Crystal & Space group & Case & measured & Theory & Result \\
\hline
TlHBr2 & I4/mcm & +4.5% shear strain between [110] and [001] & - & HSE & calculated smallest direct gap 3.453 eV; hole mass (harmonic mean over directions) 0.610 m_e; energy relative to the unstrained cell 0.903 meV/atom; shear stress 0.213 GPa \\
orthorhombic Au₂HgGeS₄ & Pmn2₁, no. 31 & - & - & r²SCAN & calculated smallest direct gap 1.270 eV \\
monoclinic AgZrPO₅ & C2/c, no. 15 & - & - & DD-RSH-CAM & calculated smallest direct gap 6.239 eV \\
In3GaP2As2 & Cmm2 & - & - & r²SCAN0 & calculated smallest direct gap 1.895 eV \\
Mg2PN3 & Cmce & - & - & HSE & calculated smallest direct gap 4.601 eV; median energy of the optical transitions 10.19 eV \\
Hg3ZnSTe3 & R3m & - & - & evGW@r²SCAN & calculated smallest direct gap 0.366 eV \\
triclinic C₁₄H₁₂O₈S₄ & P1̄, no. 2 & at p = 4.5 GPa & - & HSE06+D3(BJ) & calculated smallest direct gap 1.605 eV; hole mass (harmonic mean over directions) 2.540 m_e \\
hexagonal Ba₄Ta₂O₉ & P6₃/m, no. 176 & +2.4% uniaxial strain parallel to [11̄00] & - & HSE & calculated smallest direct gap 5.579 eV \\
CaMn2O5 & Pmmn & +2% uniaxial strain along [001] & - & HSE & calculated smallest direct gap 2.139 eV; largest spin moment on one atom 2.827 μB \\
orthorhombic ordered Cs₁.₅K₀.₅PdH₂ & Amm2, no. 38 & - & - & HSE12 & calculated smallest direct gap 2.051 eV \\
Sr3Mg2P4 & C2/m & +2% biaxial strain in the (100) plane, other dimensions held & - & LAK & calculated smallest direct gap 0.407 eV \\
monoclinic ordered Mg₀.₅Zn₀.₅O & C2/m, no. 12 & at p = 16 GPa & Mg0.5Zn0.5O (alloy, P63mc): band gap 4.5 eV (film) & PBEsol+D3 & calculated smallest direct gap 2.768 eV \\